Calculated properties

Task: estimate the BEEF-vdW result for Co1 Hf2 Ir1 La1 (Cmcm).
Answer: density of states within about 0.2 eV of the Fermi level 0.890 states/eV per atom

Task: estimate the MS0 result for Al2 As2 Ga1 In1 Sb2 (Pm) ((010) in-plane biaxial strain of +0.75%).
Answer: calculated band gap 0.3 eV

Q: What does HSE03 give for Hf1 N1 W2 (Cmmm)?
A: The density of states within about 0.2 eV of the Fermi level is 0.568 states/eV per atom and the mean Fermi velocity is 3.834 10⁵ m/s.

Q: What does DFT (PBEsol) give for C1 La2 N2 O2 (P3̄m1) (remark: doubtful)?
A: The electron effective mass is 1.35 m_e.

Task: estimate the DFT (r2SCAN) result for ordered PbSe₀.₅Te₀.₅ (Pmm2) (under uniaxial strain of +2.4% in the [010] direction, other dimensions fixed).
Answer: energy relative to the unstrained cell 5.926 meV/atom and uniaxial stress, positive in tension 2.286 GPa

Q: What does EAM (force field) give for TaPt8 (I4/mmm)?
A: The bulk modulus is 247 GPa.

Q: What does PBEsol+D3 give for Ag5 La1 (F4̄3m)?
A: The density of states within about 0.2 eV of the Fermi level is 0.513 states/eV per atom.

Q: What does hybrid DFT (HSE06) give for Hf2 N1 Sn1 (P6₃/mmc) (cell parameters taken from Ti₂SnN)?
A: The density of states within about 0.2 eV of the Fermi level is 0.280 states/eV per atom.

Q: What does SCAN give for ordered Mg₀.₅Zn₀.₅O (Cmmm) ((001) in-plane biaxial strain of -1.5%)?
A: The calculated smallest direct gap is 2.492 eV.
In experiments on Mg0.5Zn0.5O (alloy, P63mc), the band gap is 4.5 eV (film).

Task: estimate the hybrid DFT (HSE06) result for Ga1 Mn1 Ti1 (I4mm).
Answer: calculated smallest direct gap 0.569 eV, hole mass (harmonic mean over directions) 1.595 m_e, shear modulus (Hill average) 102.2 GPa, Young's modulus (Hill average) 255.0 GPa, elastic constant C11 317.4 GPa and elastic constant C12 104.3 GPa

Task: estimate the r2SCAN+SOC result for Hf8Rh2AgAu (I4/mmm) (-3% biaxial strain in the (110) plane).
Answer: density of states within about 0.4 eV of the Fermi level 0.567 states/eV per atom

Q: What does hybrid DFT (HSE06) give for S4 Te2 W3 (P1) (remark: doubtful: it includes the strain energy of another functional's geometry)?
A: The energy of mixing from WS2 and WTe2 in the R3m structure is 9.434 meV/atom.

Q: What does DFT (r2SCAN) give for CuInSe2 (P-4m2)?
A: The volume is 25 Å³/atom.
Measurements on CuInSe2 (I-42d) find a volume of 24.30 Å³/atom (293 K, diffraction).

Q: What does r2SCAN+D3(BJ) give for C1 Hf1 In1 V1 (P3̄m1)?
A: The volume is 15 Å³/atom.

Task: estimate the DFT (PBEsol) result for Ni3 Sn1 (P6₃/mmc) ((0001) in-plane biaxial strain of +0.8%).
Answer: lowest optical phonon at the zone centre (negative if imaginary) 98.87 cm⁻¹

Task: estimate the DFT (r2SCAN) result for Cd1 Cl6 Na2 Pb1 (R3).
Answer: lowest optical phonon at the zone centre (negative if imaginary) 60.48 cm⁻¹, mean electronic relative permittivity 3.203, long-wavelength refractive index (mean over directions) 1.790 and birefringence (extraordinary less ordinary index) 0.003

Q: What does hybrid DFT (HSE06) give for famatinite In₀.₂₅Ga₀.₇₅As (under 6 GPa)?
A: The lowest optical phonon at the zone centre (negative if imaginary) is 63.42 cm⁻¹.

Q: What does hybrid DFT (HSE06) give for As2 Cr3 O2 Sr2 (I4̄m2) ((001) in-plane biaxial strain of -3%)?
A: The volume is 17 Å³/atom.

Q: What does PET-OMat-S (machine-learned potential) give for Al3 As4 Ga5 Sb4 (Amm2) (-1.5% [100] uniaxial strain) (remark: without LO-TO splitting)?
A: The highest zone-center phonon is 335 cm-1.

Q: What does Stillinger-Weber (force field) give for Hg3 Se1 Te2 (P4̄m2)?
A: The volume is 32 Å³/atom.

Task: estimate the HSE06+D3(BJ) result for 1T-PdSe2 (P-3m1) (at 4 GPa).
Answer: density of states within about 0.2 eV of the Fermi level 0.308 states/eV per atom and mean Fermi velocity 5.673 10⁵ m/s

Q: What does DFT (r2SCAN) give for Al3 As1 P1 Sb1 (P3m1) ((112̄0) in-plane biaxial strain of +2.4%)?
A: The strain normal to the (11-20) plane is -1.241 %.

Task: estimate the DFT (PBEsol) result for Pt1 Rh3 Sr2 (R3̄m).
Answer: resistivity times mean free path, ρλ (in the basal plane) 12.80 10⁻¹⁶ Ω m², resistivity times mean free path, ρλ (along c) 12.88 10⁻¹⁶ Ω m², Poisson's ratio (Hill average) 0.312, longitudinal speed of sound in a polycrystal 4.490 km/s, transverse speed of sound in a polycrystal 2.346 km/s and elastic Debye temperature 294.6 K

Q: What does hybrid DFT (HSE06) give for Al1 Pd2 (C2/m)?
A: The lowest optical phonon at the zone centre (negative if imaginary) is 69.20 cm⁻¹.

Q: What does LC-ωPBE give for LaInS2 (P63/mmc)?
A: The calculated smallest direct gap is 6.848 eV.

Q: What does DFT (PBEsol) give for Mg1 O6 Si1 Y2 (I4/m) (remark: doubtful)?
A: The hole mass (harmonic mean over directions) is 2.074 m_e.

Task: estimate the hybrid DFT (HSE06) result for anti-ThCr2Si2-type Er2BiO2 (I4/mmm).
Answer: calculated band gap 0.0 eV

Task: estimate the PET-OMat-S (machine-learned potential) result for Cu1 Ni1 Ti1 Zn1 (F4̄3m).
Answer: volume 13 Å³/atom

Q: What does MACE-MPA-0 (machine-learned potential) give for Ga2 In1 N3 (I4̄m2) (+1.5% [001] uniaxial strain)?
A: The volume is 13 Å³/atom.

Q: What does HSE06+D3 give for beta-InSe (P63/mmc) (-1% uniaxial strain along [11-20])?
A: The calculated band gap is 1.3 eV.
As measured, unstrained InSe (P63/mmc) has a band gap of 1.27 eV (300 K, optical absorption).

Q: What does DFT (r2SCAN) give for Al2 Co2 La1 Pt1 (Cccm) (remark: doubtful: the cell and its end members may not have kept one structure)?
A: The energy of mixing from LaPt3Al2 and LaCo3Al2 in the P6/mmm structure is -2.888 meV/atom.

Q: What does hybrid DFT (HSE06) give for HgMgSe2 (Pmc21)?
A: The volume is 28 Å³/atom.